Computed values

Within PET-OMat-S (machine-learned potential), MgMnIn$_{4}$S$_{8}$ (#160) is found to have a formation energy per atom of -0.69 eV per atom. Within r²SCAN, TiIrAu (#12) is found to have a formation energy per atom of -0.59 eV per atom. Within MS-PBEl, Ni3AsS (Pmc21) (remark: doubtful: it includes the strain energy of another functional's geometry) is found to have a formation energy per atom of -0.25 eV per atom. Within rVV10, a sheet of InAlS$_{3}$ (#12) (1-layer) is found to have a formation energy per atom of -0.82 eV per atom. Within r2SCAN+SOC, Y$_{2}$ScC (#15) is found to have a formation energy per atom of -0.31 eV per atom. BaN3Cl (P21/m) was studied in MACE-MPA-0 (machine-learned potential), where its formation energy per atom equals -1.02 eV per atom. Within OFR2, TiVInC (#186) (remark: doubtful: it includes the strain energy of another functional's geometry) is found to have a formation energy per atom of -0.62 eV per atom. Within LDA, Y$_{5}$Sc$_{3}$As$_{8}$ (#166) (remark: doubtful: it includes the strain energy of another functional's geometry) is found to have a formation energy per atom of -1.56 eV per atom. spinel MgSc$_{2}$Se$_{4}$ (#227) was studied in GGA-PBEsol, where its formation energy per atom equals -1.57 eV per atom. Within HSE, Sc$_{5}$BiSe$_{4}$ (#71) (remark: doubtful: it includes the strain energy of another functional's geometry) is found to have a formation energy per atom of -1.53 eV per atom. Hf$_{2}$NbC$_{3}$ (#139) was studied in HSE (remark: doubtful: it includes the strain energy of another functional's geometry), where its formation energy per atom equals -0.98 eV per atom. Y$_{4}$PoTe$_{3}$ (#221) was studied in GGA-PBEsol, where its formation energy per atom equals -1.27 eV per atom. Y2Cr3FeCo2C2 (Fmmm) was studied in PET-OMat-S (machine-learned potential) (remark: not the ground state), where its formation energy per atom equals 0.07 eV per atom. ZnCN$_{2}$ (#166) was studied in LDA (remark: doubtful: it includes the strain energy of another functional's geometry), where its formation energy per atom equals -0.19 eV per atom. Within GGA-PBEsol, Rh$_{2}$In$_{3}$ (#164) is found to have a formation energy per atom of -0.37 eV per atom. Mg2Hg2STe3 (Pm) was studied in PET-OMat-S (machine-learned potential), where its formation energy per atom equals -0.54 eV per atom. Within PET-OMat-S+D3(BJ) (machine-learned potential), MgHgZn$_{2}$Te$_{4}$ (#121) is found to have a formation energy per atom of -0.40 eV per atom. Within r²SCAN, CsRbVF$_{2}$Br$_{4}$ (#119) is found to have a formation energy per atom of -2.17 eV per atom. Within GGA-PBEsol, cubic Nb$_{3}$Sn is found to have a formation energy per atom of -0.22 eV per atom. Experiment gives NbSn0.3333 (alloy, Pm-3n) a formation enthalpy of -21.59 kJ/mol, or -0.1678 eV/atom (298 K, Knudsen effusion mass spectrometry at high temperature). Within LDA, HfTiPt$_{3}$ (#63) (remark: doubtful: it includes the strain energy of another functional's geometry) is found to have a formation energy per atom of -1.02 eV per atom. Within HSE, Al$_{2}$S$_{3}$ (#12) is found to have a formation energy per atom of -1.17 eV per atom. In experiments on Al2S3 (P61), the formation enthalpy is -172.9 kcal/mol, or -1.5 eV/atom (298 K, combustion microbomb calorimetry). Within SevenNet-0 (machine-learned potential), Mg6MnGa2 (P-62m) (remark: not the ground state) is found to have a formation energy per atom of -0.01 eV per atom. Ti2V4MoWSi4 (Cm) was studied in HSE, where its formation energy per atom equals -0.30 eV per atom. CuPt$_{7}$Au (#44) was studied in PET-OMAD-S (machine-learned potential), where its formation energy per atom equals -0.01 eV per atom.